Simulation summary

Q: What does DFT-PBEsol give for gamma-cuprous bromide (space group F-43m) (remark: without LO-TO splitting)?
A: The maximum zone-center phonon frequency (no LO-TO splitting) is 144 cm^-1.
Measurements on it find a highest zone-centre phonon of 138 cm⁻¹ (single crystal, 80 K, Raman).

Task: estimate the PET-OMAD-S (machine-learned potential) result for Pb2MgS3 (space group P-3m1) (remark: without LO-TO splitting).
Answer: maximum zone-center phonon frequency (no LO-TO splitting) 299 cm^-1